Simulation summary

* 2H-tantalum disulfide (space group P6₃/mmc, no. 194), +1.5% uniaxial strain along [11-20]: BEEF-vdW (remark: without LO-TO splitting) highest phonon wavenumber at q = 0 (without LO–TO splitting) 385 cm^-1 [experiment: unstrained TaS2 (2H, P63/mmc): highest zone-centre phonon 400 cm⁻¹ (Raman spectroscopy)]
* AuInSe₂ (space group R3m, no. 160): PET-MAD-S 1.6 (machine-learned potential) (remark: without LO-TO splitting) highest phonon wavenumber at q = 0 (without LO–TO splitting) 162 cm^-1
* ZnSbI (space group Cmcm, no. 63): rVV10 (remark: without LO-TO splitting) highest phonon wavenumber at q = 0 (without LO–TO splitting) 210 cm^-1
* GaAlBiSb (space group Cc, no. 9), +4.5% shear strain between [001] and [010]: SOGGA (remark: without LO-TO splitting) highest phonon wavenumber at q = 0 (without LO–TO splitting) 310 cm^-1